DFT results

ordered FeGa₀.₅Al₀.₅ [Pm3̄m], neutral iron-on-gallium antisite (Fe_Ga) (site 2 of 2), 32-site supercell by rMS-RPBEl -> density of electronic states g(E) within roughly 0.4 eV on either side of the Fermi level 0.802 states/eV per atom, spin polarization around the Fermi energy -44.48 %, net spin magnetization integrated over the cell 33.07 Bohr magnetons, maximum local spin moment 2.749 Bohr magnetons
LaRhPdSi₂ [I4̄m2], neutral rhodium-on-silicon antisite (Rh_Si), 25-site supercell by r2SCAN -> density of electronic states g(E) within roughly 0.4 eV on either side of the Fermi level 0.634 states/eV per atom
SrRh₂P₂ [I4/mmm], neutral phosphorus-on-rhodium antisite (P_Rh), 25-site supercell by r2SCAN -> density of electronic states g(E) within roughly 0.4 eV on either side of the Fermi level 0.453 states/eV per atom
MnSnS3 [P21/m] by r²SCAN+rVV10 -> density of electronic states g(E) within roughly 0.4 eV on either side of the Fermi level 0.239 states/eV per atom, spin polarization around the Fermi energy -13.41 %, maximum local spin moment 4.151 Bohr magnetons
A15 Mo₃Ge, substitutional nickel on the germanium site (Ni_Ge), 12.5% Ni doping by HSE06 -> density of electronic states g(E) within roughly 0.4 eV on either side of the Fermi level 0.396 states/eV per atom
La2CoSi [R3m] by vdW-DF2 -> density of electronic states g(E) within roughly 0.4 eV on either side of the Fermi level 1.155 states/eV per atom
Sc₂MnGaC [C2/m] by r2SCAN -> density of electronic states g(E) within roughly 0.4 eV on either side of the Fermi level 0.371 states/eV per atom
Pd₇AuIn₄ [Cm], middle impurity pair by HSE06 -> density of electronic states g(E) within roughly 0.4 eV on either side of the Fermi level 0.267 states/eV per atom
W₅Al₂C₃ [R3̄m], substitutional molybdenum on the tungsten site (Mo_W) (site 3 of 3), substituted fraction x = 1/20 by r²SCAN+rVV10 (remark: doubtful: the cells may differ in a second way, such as a distortion that only some of them made, so their differences needn't come from the stated change) -> density of electronic states g(E) within roughly 0.4 eV on either side of the Fermi level 0.567 states/eV per atom
D022 VAl₃, substitutional palladium on the aluminum site (Pd_Al) (site 1 of 2), substituted fraction x = 1/27 by HSE06 -> density of electronic states g(E) within roughly 0.4 eV on either side of the Fermi level 0.353 states/eV per atom
PrRuSi [P4/nmm] by BEEF-vdW -> density of electronic states g(E) within roughly 0.4 eV on either side of the Fermi level 1.610 states/eV per atom, spin polarization around the Fermi energy 61.63 %, maximum local spin moment 2.169 Bohr magnetons [lab value: ordered moment 2.67 μB (for Pr, by neutron diffraction)]
RuRhPt₆ [P4/mmm], neutral carbon interstitial (Cᵢ), 32-site supercell by PBEsol -> density of electronic states g(E) within roughly 0.4 eV on either side of the Fermi level 1.357 states/eV per atom
Ir₃Rh₅ [Pmm2], neutral vacant iridium site (Va_Ir) (site 1 of 2), 32-site supercell by r²SCAN+D3(BJ)+SOC -> density of electronic states g(E) within roughly 0.4 eV on either side of the Fermi level 1.164 states/eV per atom
Mg₂TaPd₉ [P4/mmm], neutral nitrogen interstitial (Nᵢ), 24-site supercell by optB88-vdW -> density of electronic states g(E) within roughly 0.4 eV on either side of the Fermi level 0.558 states/eV per atom
Sr₂MgCu₃As₄ [P4̄m2], substitutional germanium on the arsenic site (Ge_As) (site 2 of 3), substituted fraction x = 1/16 by optB86b-vdW -> density of electronic states g(E) within roughly 0.4 eV on either side of the Fermi level 0.189 states/eV per atom
Sc₄Pd₂AuAg [R3̄m], neutral palladium-on-gold antisite (Pd_Au), 32-site supercell by r2SCAN -> density of electronic states g(E) within roughly 0.4 eV on either side of the Fermi level 0.716 states/eV per atom
3R-NbSe2 [R3m], Ta substituting for Nb, 25% Ta by optB86b-vdW (remark: doubtful: the cells may differ in a second way, such as a distortion that only some of them made, so their differences needn't come from the stated change) -> density of electronic states g(E) within roughly 0.4 eV on either side of the Fermi level 0.705 states/eV per atom
Ti4GeC2P [P-6m2], neutral Ge interstitial, 32-atom cell by PBEsol -> density of electronic states g(E) within roughly 0.4 eV on either side of the Fermi level 0.429 states/eV per atom
Mg₂Sn₅ [P4/mbm], substitutional lead on the tin site (Pb_Sn) (site 1 of 2), 5% Pb doping by r2SCAN (remark: doubtful) -> density of electronic states g(E) within roughly 0.4 eV on either side of the Fermi level 0.443 states/eV per atom
Y₃O [R3̄c] by HSE06 -> density of electronic states g(E) within roughly 0.4 eV on either side of the Fermi level 0.789 states/eV per atom
CuSeO₄ [Pnma], substitutional nitrogen on the oxygen site (N_O) (1-fold site), substituted fraction x = 1/32 by PBEsol (remark: doubtful) -> density of electronic states g(E) within roughly 0.4 eV on either side of the Fermi level 0.315 states/eV per atom, spin polarization around the Fermi energy -48.02 %, net spin magnetization integrated over the cell 8.941 Bohr magnetons
Ba₃InSb₂O₉ [P3̄m1] by PBEsol -> density of electronic states g(E) within roughly 0.4 eV on either side of the Fermi level 0.055 states/eV per atom, Voigt–Reuss–Hill shear modulus 80.52 GPa, Young's modulus (Voigt–Reuss–Hill average) 202.7 GPa, elastic stiffness constant C11 246.1 GPa, elastic stiffness constant C12 86.11 GPa, elastic stiffness constant C13 88.62 GPa
VBr₂I [Cmcm], neutral vacant bromine site (Va_Br), 32-site supercell by r²SCAN+D3(BJ) (remark: doubtful) -> density of electronic states g(E) within roughly 0.4 eV on either side of the Fermi level 0.400 states/eV per atom
MgAu₂Ga [P6₃/mmc], substitutional indium on the gallium site (In_Ga), substituted fraction x = 1/8 by PBEsol -> density of electronic states g(E) within roughly 0.4 eV on either side of the Fermi level 0.218 states/eV per atom
FeCoNi₄ [P3m1], substitutional ruthenium on the iron site (Ru_Fe), 25% Ru doping by OFR2 -> density of electronic states g(E) within roughly 0.4 eV on either side of the Fermi level 1.275 states/eV per atom, spin polarization around the Fermi energy -57.70 %, net spin magnetization integrated over the cell 25.1 Bohr magnetons, maximum local spin moment 2.470 Bohr magnetons
Hf₅Fe₂Au [I4/mcm] by rev-vdW-DF2 -> density of electronic states g(E) within roughly 0.4 eV on either side of the Fermi level 0.882 states/eV per atom
BaMg6Zn4 [P-6m2], In substituting for Zn (8-fold site), 1 in 12 by r²SCAN+SOC -> density of electronic states g(E) within roughly 0.4 eV on either side of the Fermi level 0.369 states/eV per atom
Co2In3 [P-3m1] by r2SCAN -> density of electronic states g(E) within roughly 0.4 eV on either side of the Fermi level 0.703 states/eV per atom, maximum local spin moment 1.172 Bohr magnetons
ordered ScTiSi₀.₅Ge₀.₅ [Imma] by WC -> density of electronic states g(E) within roughly 0.4 eV on either side of the Fermi level 0.914 states/eV per atom
SrNiGe3 [I4mm] by rVV10 -> density of electronic states g(E) within roughly 0.4 eV on either side of the Fermi level 0.346 states/eV per atom
ordered YTe₀.₅Se₀.₅ [P6₃/mmc], neutral yttrium self-interstitial (Yᵢ), 32-site supercell by HISS -> density of electronic states g(E) within roughly 0.4 eV on either side of the Fermi level 0.440 states/eV per atom
WPt3 [I4/mmm] by HSE06 -> density of electronic states g(E) within roughly 0.4 eV on either side of the Fermi level 0.443 states/eV per atom